| crystal | space group | system | functional | remark | computed minimum vertical band gap [eV] | observed |
|---|---|---|---|---|---|---|
| SiO2 | P21 | (100) surface, 4.4 Å film | DFT-PBEsol | - | 5.308 | bulk SiO2 (P42/mnm): optical gap = 8.75 eV (single crystal, 290 K, optical absorption threshold) |
| ordered Mg₀.₅Zn₀.₅O | C2/m | (010) face, 4.5 Å thick layer | HSEsol | - | 1.643 | Mg0.5Zn0.5O (alloy, P63mc): band gap = 4.5 eV (film) |
| CdHgSTe | R3m | (112̄0) face, 6.6 Å thick layer | DFT-HSE06 | - | 1.808 | - |
| Bi₃SbSe₂Te₄ | Pm | sheet, 1 monolayer | PBE+D3(BJ) | - | 1.201 | - |
| ordered Cd₀.₅Zn₀.₅Te | P3m1 | (112̄0) face, 9.0 Å thick layer | DFT-PBEsol | - | 1.668 | - |
| wurtzite GaN | - | - | PBE0@PBE | - | 3.554 | band gap = 3.39 eV (2H, direct) |
| AsIn₅NP₃ | Imm2 | (010) face, 4.1 Å thick layer | DFT-HSE06 | - | 1.240 | - |
| ordered Ga₀.₂₅In₀.₇₅As | R3m | (112̄0) face, 6.5 Å thick layer | DFT-PBE | - | 0.757 | bulk Ga0.25In0.75As (alloy, F-43m): band gap = 0.57 eV (12 K, band-to-band photoluminescence peak) |
| 2H-SSeW | - | sheet, 3L | PBE+D3(BJ) | - | 0.599 | SSeW (alloy, P63/mmc): optical gap = 1.77 eV (1 layer, micro-photoluminescence peak) |
| wurtzite InSb | P63mc | (11-20) surface, 9.2 Å film | DFT (LDA) | - | 1.036 | bulk InSb (sphalerite, F-43m): band gap = 0.17 eV (300 K, direct) |
| tetragonal LaOCl | P4/nmm | (101) surface, 14.2 Å film | HSE06+D3(BJ)-ATM | - | 5.556 | - |
| ordered AlP₀.₅As₀.₅ | R3m | - | PBE+D3(BJ) | - | 2.277 | - |
| Al₃AsGaP₃ | R3m | (112̄0) face, 5.8 Å thick layer | DFT-HSE06 | doubtful: the step to a band edge, which was taken from another method's bands, may not hold here | 1.042 | - |
| N₂ScY | - | (110) film, slab thickness ca. 10 Å, Miller indices {100} in the underlying cubic lattice, Ga substitution at the outermost Y positions | DFT-HSE06 | - | 0.933 | - |
| ordered WS₁.₅Se₀.₅ | Pm | - | HSE06@PBE | - | 2.008 | - |
| AlAs₅GaIn₃ | Cm | (010) face, 8.4 Å thick layer | PBE0@PBE | - | 2.251 | - |
| Al₄AsGaP₄ | R3m | (112̄0) face, 3.9 Å thick layer | DFT-r2SCAN | - | 2.570 | - |
| Cl₄N₄SnTiZr₂ | Fmm2 | sheet, 3L | r²SCAN+D3(BJ) | - | 1.734 | - |
| anti-CdCl2-type Cs₂O | - | (112̄0) face, 18.6 Å thick layer | HSE06@PBE | - | 2.180 | bulk Cs2O (R-3m): smallest direct gap = 2.2 eV (powder, 4.2 K, optical absorption) |
| GaInSeTe | R3m | sheet, 1 monolayer | PBE+D3(BJ) | - | 0.476 | - |
| rock-salt MgS | Fm-3m | (001) surface, 15.5 Å film | HSE06@PBE | - | 4.200 | - |
| 2H-AlN | - | (101̄0) face, 8.0 Å thick layer | HSE06@PBE | - | 3.938 | bulk AlN (adamantine, P63mc): band gap = 6.2 eV (300 K) |
| ordered Mg₀.₅Zn₀.₅Se | - | (11-20) film, approx. thickness 10 Å, Te instead of the outermost Se | DFT-r2SCAN | - | 2.812 | - |
| SnGe2SeTe2 | P3m1 | (11-20) surface, 8.4 Å film | HSE06@PBE | - | 1.210 | - |
| Al₂GeO₇Si | Cm | (010) face, 3.9 Å thick layer | DFT (LDA) | - | 1.031 | - |
| In4GaAs5 | Imm2 | (010) surface, 10.8 Å film | DFT-HSE06 | - | 1.177 | In0.8Ga0.2As (alloy, zinc blende, F-43m): band gap = 0.55 eV (film, 77 K, photoluminescence) |
| ordered GeTe₀.₅Se₀.₅ | R3m | (112̄0) face, 10.1 Å thick layer | DFT-HSE06 | - | 1.038 | - |
| GeP | C2/m | - | HSE06@PBE | - | 0.826 | band gap = 0.9 eV |
| ordered In₀.₅Al₀.₅Sb | R3m | (112̄0) face, 11.4 Å thick layer | HSE06@PBE | - | 1.184 | - |
| ordered In₀.₂₅Al₀.₇₅As | Cm | (010) face, 10.2 Å thick layer | DFT-r2SCAN | - | 1.982 | - |
| 1T-HfS₂ | P3̄m1 | sheet, 2L | rev-vdW-DF2 | - | 2.036 | - |
| AlAs₃BIn | Imm2 | (100) face, 7.6 Å thick layer | DFT-HSE06 | doubtful: the step to a band edge, which was taken from another method's bands, may not hold here | 0.958 | - |